Computed values

Experimentally, H6SiC3ONF5 (Pnma) has a volume of 11.68 Å³/atom (150 K, diffraction). With r2SCAN meta-GGA, we obtain for H6SiC3ONF5 [Pnma, no. 62] a volume of 12 Å³ per atom.
Calculations on a (0001) slab of SnCuTb3S7 [P6_3, no. 173] with r2SCAN meta-GGA (remark: may be polar) yield a surface energy of 0.8 J/m².
Measurements on MnF2 (P42/mnm) find a shear modulus of 30.8 GPa (rutile, 298 K, Hill average from single-crystal elastic constants, ultrasonic pulse). Calculations on rutile-type manganous fluoride with r2SCAN+U yield a shear modulus of 30 GPa and a Young's modulus of 80 GPa.
With r2SCAN+U, we obtain for Fe5Ni2Li5O12 [C2, no. 5] a density of 4.80 g/cm³ and an energy above competing phases of 23 meV/atom.
With r2SCAN meta-GGA, we obtain for the (211) surface of Sc4Pd7Ge6 [Im-3m] a work function of 4.0 eV.
With r2SCAN+rVV10, we obtain for MgLiH3 [R3c, no. 161] a formation energy of -0.3 eV per atom.
Calculations on Bi2Sr5Te2Se6 [P-3m1, no. 164] with r2SCAN+rVV10 yield a shear modulus of 24 GPa and a Young's modulus of 59 GPa.
Calculations on Al2Cu2Te3S [C2, no. 5] with r2SCAN meta-GGA yield a density of 4.98 g/cm³, an energy above competing phases of 34 meV/atom and a cohesive energy of 3.62 eV/atom.
With r2SCAN meta-GGA, we obtain for BeTi4N2 [Cmcm, no. 63] a magnetic moment of 0.0 μB per atom.
With r2SCAN meta-GGA, we obtain for SnCdAg2Se2S2 [C2, no. 5] a volume of 26 Å³ per atom.
With the RPA on formation and cohesion (on r2SCAN's orbitals), we obtain for Sb2AsS2 [C2/m, no. 12] a cohesive energy by the RPA of 2.97 eV per atom and a formation energy by the RPA of -0.22 eV per atom.
With diffusion Monte Carlo on cohesion (with LDA's fixed nodes), we obtain for yttrium trinitrate (Y(NO3)3) [P2_1/c, no. 14] a cohesive energy by diffusion Monte Carlo of 4.14 eV per atom.
With r2SCAN+U, we obtain for V2SrO5 [Pmmn, no. 59] a bulk modulus of 71 GPa.
With r2SCAN meta-GGA, we obtain for KCu4Sb2 [R-3m] a volume of 21 Å³ per atom.
Calculations on NiTiAs [Pnma, no. 62] with the RPA on formation and cohesion (on r2SCAN's orbitals) (remark: from hcp Ti) yield a formation energy by the RPA of -0.79 eV per atom.
Calculations on a (21-34) slab of InSbSe2 [R-3m, no. 166] with r2SCAN+rVV10 (remark: perhaps lowered by a distortion) yield a surface energy of 0.3 J/m².
Calculations on HgAsP [R3m, no. 160] with r2SCAN+rVV10 yield a volume of 25 Å³ per atom.
Calculations on ferrosoferric oxide (Fe3O4) [Cmcm, no. 63] (u: 5.2, double counting: following, bands: pbesol, kelvin: 600) with PBEsol+DMFT at 600 K with U = 5.2 eV, paramagnetic yield a paramagnet's largest lasting local moment along one axis by DMFT of 4.67 μB and a largest instantaneous local moment along one axis by DMFT of 4.70 μB.
Measurements on FeGe (P6/mmm) find a bulk modulus of 135 GPa (hexagonal kagome parent cell, single crystal, high-pressure single-crystal XRD). With r2SCAN meta-GGA, we obtain for B35 iron monogermanide a bulk modulus of 116 GPa.
In experiments on CoHf2 (Fd-3m), the band gap is 0 eV (E9_3, a metal, no gap). With PBEsol+DMFT at 600 K with a fixed double counting, paramagnetic, we obtain for Ti2Ni-type CoHf2 a paramagnet's gap by DMFT of 0.0 eV, a mass enhancement by DMFT of 1.10, an electronic heat capacity coefficient γ by DMFT, per formula unit of 7.0 mJ/(mol K²), a largest instantaneous local moment along one axis by DMFT of 1.45 μB and a paramagnet's largest lasting local moment along one axis by DMFT of 0.09 μB.
With r2SCAN meta-GGA, we obtain for Sr7HfB6O18 [R-3, no. 148] a bulk modulus of 43 GPa.
With r2SCAN meta-GGA, we obtain for Ba3CrO5 [I4/mcm] a computed band gap of 1.4 eV.
With r2SCAN+U, we obtain for a (20-1) slab of Ti2PbO6 [C2/m, no. 12] a surface energy of 1.0 J/m².
Calculations on Cs2SiH6 [Fm-3m, no. 225] with HSE06 hybrid DFT yield a computed band gap of 3.4 eV.